First-principles data

crystal; space group; system; method; remark; result; lab value
FeCu7; #225; in the FeIr7 lattice; r²SCAN; -; computed energy gap 0.00 eV; -
BaPb3S4; #123; -; PBEsol; -; wavenumber of the lowest-lying optical phonon at the Brillouin zone centre (negative if imaginary) -59.16 cm^-1; -
Ba2SiS4; Ama2; -; DSH; -; computed Eg (direct) 5.084 eV; -
NiMn; #123; -; PBEsol; -; bulk elastic modulus 182 GPa; -
MgCd2ZnTe4; Pmm2; -; vdW-DF3-opt2; -; volume per atom 33.1 Å^3/atom; -
C4H5BrClN3; #2; P = 1.5 GPa; rVV10; doubtful; electron effective mass 4.21 m0; -
Ba3SrNi4O8; #44; -; r²SCAN; -; "lattice constant a 5.670 Å; unit-cell edge length b 9.480 Å; lattice parameter c 9.093 Å; D_calc 5.859 g cm⁻³; mean nearest-neighbor separation 2.074 Å; d_min(O–first shell) 1.875 Å"; -
InAl3N2Sb2; #35; -; HSEsol; -; computed energy gap 0.00 eV; -
Nb3Sb2; #166; P = 1 GPa; LDA; -; density of states N(E) averaged over approximately EF ± 0.2 eV 0.695 states/eV per atom; -
ScSbY2O6; #146; -; r²SCAN; -; computed energy gap 2.98 eV; -
YPt2Ni; #123; -; LDA; -; net magnetization 0.04 μB/atom; -
Cd2Al2Se3Te2; P-3m1; -; HSE06+D3; -; "D_calc 5.206 g cm⁻³; mean nearest-neighbor separation 2.546 Å; lattice constant a 4.111 Å; lattice parameter c 16.80 Å; avg. NN distance at the Cd site (6 neighbors) 2.819 Å"; -
B1 CdO; -; +0.75% uniaxial strain parallel to [001]; TPSS; -; computed energy gap 0.00 eV; unstrained CdO (Fm-3m): optical gap 2.2 eV
MgCd2Hg2Se5; #20; -; r²SCAN; -; electron effective mass 0.07 m0; -
NbVRu3Sn2; #160; -; PET-OMAD-S (machine-learned potential); -; wavenumber of the lowest-lying optical phonon at the Brillouin zone centre (negative if imaginary) 109.6 cm^-1; -
Ti2ZnN; P63/mmc; -; PBEsol; -; volume per atom 12.8 Å^3/atom; -
NbMo8; #139; biaxial ε∥ = +1%, (001) plane; PBEsol; -; "density of states N(E) averaged over approximately EF ± 0.2 eV 0.568 states/eV per atom; E_strained − E_unstrained 5.038 meV per atom; half-trace of the in-plane stress tensor (compression negative) 5.086 GPa"; -
Pb3Sn2ZnTe6; #12; -; r²SCAN; -; "D_calc 7.238 g cm⁻³; mean nearest-neighbor separation 3.036 Å; lattice constant a 19.57 Å; unit-cell edge length b 4.526 Å; lattice parameter c 9.065 Å; conventional unit cell angle β 105.0 °"; -
HgZn4SeTe4; #8; P = 1.5 GPa; HSE06; -; "distance from Se to its farthest first-shell neighbor 2.523 Å; ΔV/V0 -2.851 %"; -
MnNiGa2; P4/mmm; -; MS-B86bl; -; "density of states N(E) averaged over approximately EF ± 0.2 eV 0.365 states/eV per atom; average vF 4.846 10⁵ m/s; electron spin polarization in an energy window around EF -20.30 %; maximum local spin moment 2.503 μB"; -
Lu8O8H7F; #160; P = 15 GPa; HSE06; -; electron effective mass 0.81 m0; -
AsCl3; R-3; -; rev-vdW-DF2; -; wavenumber of the lowest-lying optical phonon at the Brillouin zone centre (negative if imaginary) 52.82 cm^-1; -
δ-TaN; #225; -; HSE06; -; volume per atom 10.5 Å^3/atom; TaN (P6/mmm): volume 11.31 Å³/atom (diffraction)
CaPb2Hf3O9; #65; -; PBEsol; doubtful; hole effective mass (harmonic mean over directions) 1.642 m0; -
CaPbTe2; #123; in the CaSnTe2 lattice; vdW-DF-cx; -; electron effective mass 0.13 m0; -
CoI3; #12; -0.8% uniaxial strain parallel to [010]; LDA; -; "hole effective mass (harmonic mean over directions) 1.249 m0; E_strained − E_unstrained 0.393 meV per atom; longitudinal stress in uniaxial tension (+) or compression (−) -0.576 GPa"; -
Mo5Pd; #65; -; WC; doubtful: it includes the strain energy of another functional's geometry; E_form 0.12 eV/atom; -
Sr2TeCl2; #164; -; rev-vdW-DF2; doubtful; hole effective mass (harmonic mean over directions) 0.769 m0; -
Be2AlGaSi2P6; P1; -; r²SCAN; -; E_form -0.48 eV/atom; -
UO2Br; #63; -; vdW-DF2; -; net magnetization 0.25 μB/atom; -
Sn2WMoSe8; #156; [0001]–[1-100] shear strain: +6.75%; HSE06; -; computed energy gap 0.00 eV; -
K2PdO2; #71; -; PBEsol; -; computed Eg (direct) 1.590 eV; -